First-principles data

CsF6SnTl in P3m1, No. 156; LDA; average electron effective mass: 1.44 mₑ
ordered Ge1.5Si1.5N4 in C2, No. 5, neutral missing N atom (V_N) (site 3 of 4), 28-atom host supercell; HSE06@PBE; computed largest spacing between adjacent energy levels near the Fermi level: 1.665 eV; computed energy gap between occupied and unoccupied states: 0.997 eV; total spin magnetic moment of the cell: 1 Bohr magnetons; largest local magnetic moment (spin contribution): 0.195 Bohr magnetons
zinc-blende SiGe in F-43m, (110) surface, 6.0 Å film, hydrogen-capped; HSE06@PBE; CBM depth below vacuum: 2.92 eV
HfTi5N6 in C2/m, (100) surface, 13.5 Å film; r2SCAN; electronic density of states near the Fermi level (within about 0.2 eV): 0.379 states/eV per atom
AlGa2NP2, (010) slab, about 7 Å thick, orientation given in the ordered crystal's axes, with antimony in place of the outermost phosphorus; PBE+D3(BJ); VBM depth below vacuum: 5.12 eV
(010) CoPtSi2 surface in Pmc21, No. 26, t_film = 17.7 Å; PBE; electronic density of states near the Fermi level (within about 0.2 eV): 0.296 states/eV per atom
La3Sn4 in P21/m, No. 11, substitutional Ga on the Sn site (Ga_Sn) (next to 7 La and 2 Sn), 1 in every 16 substituted; MACE-MPA-0 (machine-learned potential); ΔE_sub: 0.25 eV
CaGe2Pd2 in I4/mmm, No. 139, substitutional Pb on the Ge site (Pb_Ge), 1 in every 10 substituted; r2SCAN; electronic density of states near the Fermi level (within about 0.4 eV): 0.433 states/eV per atom
ThRhAl in P31m, Co substituting for Rh (next to 6 Al and 3 Th), 1 in 9; r2SCAN; length of lattice vector a: 7.152 angstrom; c lattice constant: 4.137 angstrom; average bond length at the dopant site (9 nearest neighbors): 2.711 angstrom; lattice volume change on a per-atom basis: -0.790 %
AgLi3 in P63/mmc, No. 194, substitutional Pd on the Ag site (Pd_Ag), 16.7% Pd doping; PBEsol; electronic density of states near the Fermi level (within about 0.4 eV): 0.356 states/eV per atom
Al2SbAs in P4mm, sheet, 4 layers; LDA; electronic density of states near the Fermi level (within about 0.2 eV): 0.094 states/eV per atom
(111) L12 MnNi3 surface, t_film = 6.2 Å; PBE; surface energy per unit area: 2.02 J/m²
(100) InN4Sc2Y surface in I4/mmm, No. 139, t_film = 4.6 Å; PBEsol; computed VBM–CBM gap: 1.19 eV
Mo3S8Ta in Imm2, No. 44, substitutional Sb on the S site (Sb_S) (site 1 of 4), 6.25% Sb doping; PBE+D3(BJ) (remark: doubtful); electronic density of states near the Fermi level (within about 0.4 eV): 0.363 states/eV per atom
(001) B1 lithium chloride surface, t_film = 15.4 Å; PET-OMat-S (machine-learned potential); surface energy per unit area: 0.12 J/m²
Ce3O8Zr in Pm-3m, No. 221; RPBE (remark: doubtful); average electron effective mass: 6.22 mₑ
AlGaIn3P5 in Pm, No. 6; PBE; reciprocal of the direction-averaged inverse hole effective mass: 0.188 mₑ; enthalpy of mixing ΔH_mix from the R3m end members In4GaP5 and Al4GaP5: 7.887 meV/atom
Ba2O6TiZr in P4/mmm, No. 123; PBEsol; mean atomic volume: 13.7 Å³/atom
(010) NiPtV surface in Imm2, No. 44, t_film = 7.3 Å; RPBE (remark: doubtful: it includes the strain energy of another functional's geometry); surface energy per unit area: 2.67 J/m²
2H-WSe2 in P63/mmc, neutral Se vacancy, 24-atom cell; LDA; computed largest spacing between adjacent energy levels near the Fermi level: 0.501 eV; computed energy gap between occupied and unoccupied states: 0.501 eV; vs measured: undoped WSe2 (layered bulk crystal, P63/mmc): band gap 1.32 eV (scanning tunnelling spectroscopy)
MoNbRu6 in P4/mmm, No. 123, neutral missing Mo atom (V_Mo), (001)-oriented, in-plane biaxial strain of +2%, supercell size 32 atoms; PBE; average displacement of first-nearest-neighbor atoms away from the defect site: -0.030 angstrom; maximum host-atom displacement: 0.046 angstrom
N2VW in Pmm2, No. 25, substitutional Ti on the vanadium site (Ti_V), 1 in every 8 substituted; AM05 (remark: doubtful: it includes the strain energy of another functional's geometry); ΔE_sub: -1.33 eV
AsGa5N2PSb in Cm, No. 8; PBE; E_form: -0.13 eV/atom
Tl4Se3S in Fmm2; r2SCAN; mass per unit volume: 7.838 g/cm3; mean nearest-neighbor separation: 2.843 angstrom; length of lattice vector a: 7.038 angstrom; cell length b: 11.41 angstrom; c lattice constant: 11.46 angstrom; average bond length from Se to its 2 closest atoms: 2.697 angstrom
AsGaSe2Te in Cm, sheet, 1 layer; LAK (remark: doubtful: the gap is so narrow that the bands may be crossed or inverted); computed lowest direct bandgap: 0.112 eV
3C-SiC in F-43m, (110) surface, 13.9 Å film, hydrogen-capped; PBEsol; CBM depth below vacuum: 3.52 eV
(100) cobalt monophosphide surface in Pnma, No. 62, t_film = 12.5 Å; vdW-DF2; electronic density of states near the Fermi level (within about 0.2 eV): 0.696 states/eV per atom
(110) ordered Sn0.5Ge0.5O2 surface in I41md, No. 109, t_film = 7.0 Å; PBE; mean nearest-neighbor separation: 1.908 angstrom; film thickness t from the outermost nuclear positions: 6.726 angstrom; smallest interatomic separation: 1.823 angstrom
ordered SnSe0.75S0.25 in Pm-3m, No. 221; PET-OMat-S (machine-learned potential) (remark: doubtful: the cell and its end members may not have kept one structure); enthalpy of mixing ΔH_mix from the Fm-3m end members SnSe and SnS: 10.50 meV/atom
rock salt strontium telluride in Fm-3m, No. 225, substitutional Zn on the Sr site (Zn_Sr), 1 in every 16 substituted; r2SCAN+SOC (remark: doubtful: it includes the strain energy of another functional's geometry); ΔE_sub: 4.19 eV
H2CrO2 in Cmc21, sheet, 2 layers; vdW-DF-cx (remark: not the ground state); VBM depth below vacuum: 2.56 eV
(110) zircon-type lutetium phosphate surface, t_film = 4.8 Å; PBEsol; VBM depth below vacuum: 7.54 eV